DFT results

| formula | space group | system | functional | remark | result | expt. |
|---|---|---|---|---|---|---|
| V₅CuBiAg₅Cs₁₂Te₂₀Se₄ | F222 | - | r2SCAN+rVV10 | - | E_f -0.73 eV atom⁻¹ | - |
| AlBeMgAgTe₄ | I-4 | - | r2SCAN+rVV10 | - | net magnetic moment μ 0.00 Bohr magnetons per atom | - |
| Be2ZnH6 | Ibam | - | HSE | - | net magnetic moment μ 0.00 Bohr magnetons per atom | - |
| Mg2MnNi2Cu | Cmcm | (010) surface | r²SCAN | - | surface energy 1.50 J m⁻² | - |
| V₆Cu₂O₁₅ | P-1 | - | r²SCAN | - | density 4.20 g/cm³; decomposition energy ΔE_d (compound minus competing phases) -7 meV/atom; E_coh 5.70 eV atom⁻¹; density of states at the Fermi energy 0.16 per eV per atom | - |
| Mo₂WC₃ | P-62m | - | r²SCAN | - | net magnetic moment μ 0.00 Bohr magnetons per atom | - |
| TaSi | Immm | - | r²SCAN | - | V/N 16.4 Å^3/atom | - |
| AgCuReCl6 | R-3 | - | r2SCAN+rVV10 | - | net magnetic moment μ 0.00 Bohr magnetons per atom | - |
| Sn₂TlMg₂As₅ | P1 | Ge_Tl | a hydrogen-like model (on r2SCAN's band mass) | a hydrogen-like estimate | donor ionization energy 0.01 eV; trap depth of the deepest defect level, relative to the nearest band edge 0.01 eV | - |
| EuB₂O₄ | C2/c | - | r²SCAN | - | E_f -2.87 eV atom⁻¹ | - |
| NdCsTe₂ | R-3m | - | r2SCAN+rVV10 | - | V/N 41.1 Å^3/atom | volume 40.78 Å³/atom (diffraction) |
| AlGaSe₃ | Cc | - | r2SCAN+rVV10 | - | V/N 24.8 Å^3/atom | - |
| Mg2SnTe4 | I-4 | - | HSE | - | computed E_g 1.57 eV | - |
| Cu₄LaSr (0001) | P6/mmm | - | r²SCAN | - | surface energy 0.84 J m⁻² | - |
| Pt₅Rh | P-3m1 | Cᵢ | r²SCAN | - | C binding energy (one added atom) -0.62 eV; relaxation volume Ω_rel of an interstitial carbon atom 8.5 Å³; change in the cell's net magnetic moment due to a single carbon interstitial 12.25 Bohr magnetons | - |
| Fe₃YSi₂ (11-21) | P6/mmm | - | r²SCAN | - | workfunction 3.75 eV | - |
| GaAu₂Mg | P6₃/mmc | - | r²SCAN | - | density 11.20 g/cm³; decomposition energy ΔE_d (compound minus competing phases) -21 meV/atom; E_coh 3.29 eV atom⁻¹; density of states at the Fermi energy 0.21 per eV per atom | - |
| BiNaO₃ | C2/m | ISPIN = 1 | r2SCAN+rVV10 | - | V/N 14.7 Å^3/atom | BiNaO3 (R-3): volume 14.30 Å³/atom (diffraction) |
| ZnAuF7 | Pmma | - | HSE | - | computed E_g 3.13 eV | - |
| In₂CdMgAs₂Te₂ | Pmn2₁ | neutral v_Cd, Cd-rich | r²SCAN | - | defect formation enthalpy ΔH_f 2.58 eV | - |
| BaMgO2 | Cmcm | - | r²SCAN | - | E_f -2.79 eV atom⁻¹ | - |
| HgAl2SnS6 | P-4 | (001) surface | r2SCAN+rVV10 | - | ionization potential 6.42 eV | - |
| TaCu₂RbS₄ | C2/m | - | r²SCAN | - | V/N 21.6 Å^3/atom | - |
| Co₃₂Si₁₅B | Cm | - | r²SCAN | - | net magnetic moment μ 0.54 Bohr magnetons per atom | - |
| AlTiO3 | C2 | - | r2SCAN+U | - | V/N 10.8 Å^3/atom | - |
| RhRuFe₆ | Pmma | - | r²SCAN | the magnetic order is undecided | maximum local moment m_max 3.02 Bohr magnetons; magnetisation μ_0M 2.05 T; magnitude of the spin polarization at the Fermi level 38 %; energy of the lowest non-ferromagnetic order relative to the ferromagnetic state 3 meV per magnetic atom | - |
| AlZnMn₂Cs₂As₄ (0 1 0) | C222 | - | r²SCAN | - | surface energy 0.28 J m⁻² | - |
| Al₇Cu₂₄Te | Pm-3m | - | r²SCAN | - | compression modulus 144 GPa | - |
| V₂Cr₂Tl₃RbCl₁₀F₂ | P1 | - | HSE | - | computed minimum direct band gap 2.95 eV; computed fundamental gap including spin–orbit effects 2.94 eV | - |
| Sc2Hf2Hg2InB8 | P3m1 | - | r²SCAN | - | net magnetic moment μ 0.00 Bohr magnetons per atom | - |
| NiCoRh4O8 | F-43m | (111) surface | r²SCAN | may be polar | surface energy 1.46 J m⁻² | - |
| InNi₂Sb (11-22) | P-6m2 | sites: 2 | RPA, on RPBE's structures | - | RPA adsorption energy of CO -1.19 eV | - |